Formula & Space group & Case & Functional & Remark & Result & expt. \\
\hline
LaY4N5 & R-3m, rhombohedral & - & DFT-r2SCAN & - & direction-averaged hole mass m_h (harmonic mean) 0.431 m₀; Hill shear modulus 111.8 GPa; modulus of elasticity (Hill average) 271.8 GPa; c11 304.6 GPa; c12 84.10 GPa & - \\
Ga2SeS & - & two-dimensional structure, biaxial in-plane strain ε = +3% & DFT-PBE & - & conduction band minimum below the vacuum level 4.44 eV & - \\
cubic perovskite SrFeO3 & Pm-3m & - & revPBE & - & net spin moment 0.68 μ_B/atom & saturation moment per atom = 0.7 μB (in a saturating field, 4 K, pulsed-field magnetization along [111]) \\
InFeSe2 & I4/mcm, tetragonal & - & MACE-MPA-0 (machine-learned potential) & - & E_f -0.19 eV/atom & - \\
ZnTe & P6_3mc, hexagonal & under an applied pressure of 4 GPa & GLLB-SC & - & theoretical energy band gap 2.54 eV & ZnTe (F-43m) at ambient pressure: band gap = 2.26 eV \\
fcc Cu & - & +1% biaxial strain parallel to (001) & EAM (force field) & - & energy difference ΔE with respect to the unstrained lattice 0.726 meV per atom; avg. in-plane stress (+ = tension) 0.947 GPa & - \\
Y2AgO4 & I4/mmm & - & DFT (LDA) & doubtful & density of states within about 0.2 eV of the Fermi energy 0.074 states/eV per atom & - \\
FeCoGa2 & Pmc2_1, orthorhombic & - & SevenNet-0 (machine-learned potential) & - & softest optical mode frequency at q = 0 (negative if unstable) 66.09 1/cm & - \\
K2PbSnIBr5 & Pmmm, orthorhombic & - & vdW-DF-C09 & - & direction-averaged hole mass m_h (harmonic mean) 0.074 m₀ & - \\
ZrWS3Se & P3m1, trigonal & - & GFN1-xTB (tight binding) & doubtful: it relaxed to a cell whose proportions differ from the given one's by over 8% & c33 80.04 GPa; c44 8.31 GPa & - \\
hexagonal Na3Sb & P63/mmc & - & PBE+D3(BJ) & - & theoretical direct gap E_g,dir 0.388 eV & band gap = 1.1 eV (hexagonal, Na3As type, n-type) \\
Ge3Sn3N8 & Imm2, orthorhombic & - & PET-MAD-S 1.6 (machine-learned potential) & - & softest optical mode frequency at q = 0 (negative if unstable) 113.3 1/cm & - \\
RbLaSn2O6 & P4/mmm, tetragonal & - & DFT-PBE & - & theoretical energy band gap 0.98 eV & - \\
CsSnClIBr & P4/mmm, tetragonal & -1.2% strain applied along the [100] axis & DFT-r2SCAN & - & cell volume per atom 40.7 Å3/atom & - \\
BaZrPI & R3m & - & PET-OMAD-S (machine-learned potential) & - & cell volume per atom 27.7 Å3/atom & - \\
Ge5SiN8 & Pm, monoclinic & - & revPBE & - & E_f -0.03 eV/atom & - \\
hcp Ti & - & -2.4% biaxial (0001) strain at constant perpendicular cell length & DFT-r2SCAN & - & density of states within about 0.2 eV of the Fermi energy 0.864 states/eV per atom; avg. Fermi velocity v_F 3.197 10⁵ m/s; energy difference ΔE with respect to the unstrained lattice 18.13 meV per atom; avg. in-plane stress (+ = tension) -7.367 GPa & - \\
LuAl3O6 & R3, rhombohedral & - & DFT-PBE & - & Debye temperature (elastic) 635.4 K & - \\
ZrSi2O6 & C222, orthorhombic & - & GLLB-SC & - & theoretical energy band gap 8.89 eV & - \\
Sc3In2N5 & R-3m, rhombohedral & -1.5% biaxial strain parallel to (0001) & DFT-PBEsol & - & electron effective mass 0.57 m₀ & - \\
Cd3F2Br4 & I4/mmm, tetragonal & +2.4% biaxial strain parallel to (001) & DFT-r2SCAN & - & theoretical direct gap E_g,dir 2.391 eV & - \\
MgGa2GeN4 & Pmm2, orthorhombic & - & HSE06@PBE & - & theoretical direct gap E_g,dir 2.388 eV & - \\
Ni6Ag2BiSb & Pmm2 & - & MACE-MPA-0 (machine-learned potential) & - & E_f 0.21 eV/atom & - \\
As3Sb & Pm & +1.6% uniaxial strain along [001] & DFT-PBEsol & - & energy difference ΔE with respect to the unstrained lattice 2.009 meV per atom; uniaxial stress (+ tensile, − compressive) 1.701 GPa & - \\
AlInGa2O6 & P-3m1, trigonal & - & SevenNet-0+D3(BJ) (machine-learned potential) & - & E_f -2.09 eV/atom & - \\
PbSrTi2O6 & P4mm, tetragonal & keeping the BaSrTi2O6 lattice & WC & - & direction-averaged hole mass m_h (harmonic mean) 1.508 m₀ & - \\
Ag2CoSnO4 & C2/m, monoclinic & AFM, alternating (010) planes & HSE03 & - & net spin moment 0.00 μ_B/atom & - \\
TiSiO4 & P-421m & - & rigid-ion Morse (force field) & - & c44 127.5 GPa & - \\
Se & P3_121, trigonal & - & DFT (LDA) & - & theoretical energy band gap 0.21 eV & Se (gray, helical chains, P3121): band gap = 1.84 eV \\
Ga4AlN5 & R3m, rhombohedral & sheared by +1.12% between the [1-100] and [0001] axes & DFT-PBEsol & - & electron effective mass 0.19 m₀ & - \\
In6SbAs5 & P3m1, trigonal & -3% [0001] uniaxial strain, lateral dimensions fixed & DFT-PBE & - & theoretical energy band gap 0.00 eV & - \\
CoAgAl2 & P4/mmm & - & DFT-r2SCAN & - & density of states within about 0.2 eV of the Fermi energy 0.224 states/eV per atom; avg. Fermi velocity v_F 9.092 10⁵ m/s; DOS spin polarization near E_F 18.66 %; max. atomic spin moment m_s 0.780 μ_B & - \\